Simulation summary

Task: estimate the r2SCAN meta-GGA result for M'-type TaGdO$_4$.
Answer: magnetization M 1.17 μ_B/atom
Experimentally, TaGdO4 (C2/c) has a saturation moment per atom of 1.147 μB (powder, saturating magnetisation at 2 K and 9 T).

Task: estimate the DFT (PBEsol) result for Al$_2$CoFe$_4$ (space group R-3m, #166) (at the lattice parameters of Fe$_4$CoGa$_2$).
Answer: magnetization M 1.12 μ_B/atom

Task: estimate the r2SCAN meta-GGA result for Mn5Fe (space group Cmmm) (remark: doubtful: two programs disagree under PBEsol).
Answer: magnetization M 3.66 μ_B/atom

Task: estimate the PBEsol+SOC result for Gd$_2$S$_2$Te (space group I4/mmm, #139).
Answer: magnetization M 2.78 μ_B/atom

Q: What does HSEsol give for NiRh$_4$ (space group R-3m, #166)?
A: The magnetization M is 0.29 μ_B/atom.

Task: estimate the DFT (PBEsol) result for V$_2$NbTaSe$_6$ (space group R3, #146).
Answer: magnetization M 0.25 μ_B/atom

Task: estimate the PBEsol+SOC result for AlCoRuTa (space group Pmmm, #47).
Answer: magnetization M 0.16 μ_B/atom

Task: estimate the r2SCAN meta-GGA result for CoOsZr$_2$ (space group R-3m, #166) (under biaxial strain of +3% in the (110) plane, other dimensions fixed) (remark: not the ground state).
Answer: magnetization M 0.00 μ_B/atom

Q: What does r2SCAN meta-GGA give for FeNaH$_3$ (space group P6$_3$/mmc, #194) (90° spin spiral)?
A: The magnetization M is 0.00 μ_B/atom.

Q: What does DFT (PBEsol) give for ReWNb$_2$S$_8$ (space group Pmm2, #25) (at the lattice parameters of Nb$_2$WReSe$_8$)?
A: The magnetization M is 0.00 μ_B/atom.

Q: What does r2SCAN meta-GGA give for FePt4Pd (space group P4/mmm) (spins parallel)?
A: The magnetization M is 0.78 μ_B/atom.

Task: estimate the r2SCAN meta-GGA result for MnCu14Ge (space group P4/mmm).
Answer: magnetization M 0.27 μ_B/atom

Task: estimate the r2SCAN meta-GGA result for KUCuS3 (space group Cmcm) (+1% uniaxial strain along [001]).
Answer: magnetization M 0.33 μ_B/atom

Task: estimate the r2SCAN meta-GGA result for Bi$_2$MnO$_6$ (space group P-31m, #162) (remark: not the ground state).
Answer: magnetization M 0.32 μ_B/atom

Q: What does WC give for Al$_3$Co$_4$W (space group I4/mmm, #139)?
A: The magnetization M is 0.37 μ_B/atom.

Task: estimate the r2SCAN meta-GGA result for CrLiTe$_2$ (space group P-3m1, #164) (uud state).
Answer: magnetization M 0.25 μ_B/atom

Q: What does DFT (PBEsol) give for NiCo$_6$Fe$_2$Lu$_3$ (space group R-3m, #166)?
A: The magnetization M is 0.94 μ_B/atom.

Q: What does DFT (PBEsol) give for AlAg$_5$Co (space group I4mm, #107)?
A: The magnetization M is 0.25 μ_B/atom.

Task: estimate the HSE06 hybrid DFT result for BaSrScFeO6 (space group F-43m).
Answer: magnetization M 0.30 μ_B/atom

Q: What does vdW-DF give for RuKO$_3$ (space group P2$_1$/c, #14) (+1% biaxial strain parallel to (001)) (remark: doubtful: the k-mesh, or the interpolation on it, may be too coarse)?
A: The magnetization M is 0.05 μ_B/atom.

Task: estimate the DFT (PBEsol) result for Sc3Mn2Ag (space group P4/mmm).
Answer: magnetization M 0.52 μ_B/atom

Task: estimate the HISS result for MnPd2In (space group Fm-3m).
Answer: magnetization M 1.19 μ_B/atom

Q: What does MS1 give for Cr$_2$VW$_2$N$_5$ (space group R3m, #160) (remark: doubtful)?
A: The magnetization M is 0.36 μ_B/atom.

Q: What does DFT-LDA give for cubic FeBaO$_3$ (space group Pm-3m, #221) (uniaxial [111] strain of +2.4%, laterally clamped)?
A: The magnetization M is 0.70 μ_B/atom.
Experiment gives unstrained FeBaO3 (cubic perovskite, Pm-3m) a saturation moment per atom of 0.7 μB (powder, in a saturating field, magnetisation).

Q: What does r2SCAN meta-GGA give for Co2NiAgAl4 (space group Pmm2)?
A: The magnetization M is 0.22 μ_B/atom.

Q: What does DFT (PBEsol) give for Ni$_{13}$Pd$_3$ (space group P-6m2, #187) (under an applied pressure of 2.5 GPa)?
A: The magnetization M is 0.56 μ_B/atom.

Task: estimate the mBEEF result for FeBr$_3$ (space group R-3, #148).
Answer: magnetization M 0.00 μ_B/atom

Task: estimate the HSE06 hybrid DFT result for SbNiCl$_6$ (space group R-3, #148) (under an applied pressure of 3 GPa).
Answer: magnetization M 0.12 μ_B/atom

Q: What does optPBE-vdW give for LaYMnRh2 (space group Pmmn)?
A: The magnetization M is 0.76 μ_B/atom.

Task: estimate the r2SCAN meta-GGA result for NiCoFe$_6$ (space group P-6m2, #187).
Answer: magnetization M 2.36 μ_B/atom

Q: What does WC give for Ga$_2$Co$_2$S$_5$ (space group P6$_3$/mmc, #194)?
A: The magnetization M is 0.22 μ_B/atom.

Task: estimate the DFT (PBEsol) result for Ba3IrO6 (space group C2/m) (-2.4% biaxial strain in the (010) plane) (remark: doubtful: two programs disagree under PBEsol).
Answer: magnetization M 0.29 μ_B/atom